Eu2Ni2Tl (space group P4/mbm) / PBE+U / net magnetization: 2.81 μ_B/atom
CoFe (space group Cmmm), +1.5% uniaxial strain along [001] / DFT-LDA / net magnetization: 2.16 μ_B/atom [lab value: unstrained Fe0.5Co0.5 (Pm-3m): saturation moment per atom 2.42 μB (magnetization)]
ordered ReSe1.5S0.5, freestanding sheet, on the lattice of Ta2Se3S / DFT (PBE) / net magnetization: 0.04 μ_B/atom
MnSbS3 (space group R-3), -0.8% biaxial strain in the (0001) plane / vdW-DF-C09 / net magnetization: 0.00 μ_B/atom
Co2AgP2O8 (space group P2_1/c) / PBE+U / net magnetization: 0.00 μ_B/atom
TmMg (space group Pm-3m) / DFT (PBE) / net magnetization: 0.62 μ_B/atom
Fe3CoNi8 (space group P2/m), +2.25% uniaxial strain along [001] / rVV10 / net magnetization: 1.25 μ_B/atom
BaMn2As2 (space group I4/mmm), +1% biaxial strain in the (001) plane / DFT-LDA / net magnetization: 0.00 μ_B/atom